We ran PET-OMAD-S (machine-learned potential) on Au5Ag2 [R-3m] (-1.5% biaxial strain in the (0001) plane) and found that its mean atomic volume is 17 A^3/atom.
When lithium metaphosphate (LiPO$_3$) [#160] is calculated with PBE+D3, the mean atomic volume is 14 A^3/atom. When LiPO3 (P21/c) is measured, the volume is 11.91 Å³/atom (diffraction).